First-principles data

monoclinic FrAsS2 in Cc, monoclinic by r²SCAN → volumetric mass density 4.09 g/cc, decomposition energy (negative if stable) 7 meV per atom
monoclinic Ag7ZrF15 in Cm, monoclinic by r²SCAN → volumetric mass density 5.75 g/cc, decomposition energy (negative if stable) 18 meV per atom, atomisation energy per atom 3.57 eV/atom
Mn3AlC in Pm-3m by PBE → magnetic moment per atom 0.8 μB/atom; vs experimental value: saturation moment per atom = 0.726 μB (powder, 77 K, Faraday balance)
orthorhombic GdReO4Br2 in Cmcm, orthorhombic by r²SCAN+rVV10 → volume 27 Å³ per atom
rhombohedral Tl2SrCr2O8 in R-3m, rhombohedral by r²SCAN → volumetric mass density 5.89 g/cc, decomposition energy (negative if stable) 2 meV per atom, atomisation energy per atom 4.75 eV/atom
triclinic PbC6ClF in P1, triclinic by r²SCAN → volume 15 Å³ per atom
Ti3N4 in P63/m by PBE → volume 14 Å³ per atom
CsLi2Cl3 in Cmc21 by r²SCAN+rVV10 → volume 25 Å³ per atom
tetragonal Li2BaSnS4 in I-42m, tetragonal by r²SCAN, static, by perturbation theory → static Kurtz–Perry coefficient dKP 6.93 pm/V, largest zero-frequency second-harmonic coefficient d for co-polarized fields 9.47 pm/V
PdBi2 in Pa-3, compare: structure by LDA → volume V calculated within the local density approximation (LDA) 24.54 Å³ per atom, LDA formation energy -0.225 eV/atom; vs experimental value: PdBi2 (I4/mmm): volume = 24.46 Å³/atom (diffraction)
orthorhombic PrFeB4 in Cmmm, orthorhombic by PBE (remark: 4f moments left out) → magnetic moment per atom 0.0 μB/atom
tetragonal RbAlO2 in P41212, tetragonal by PBE → computed VBM–CBM gap 3.7 eV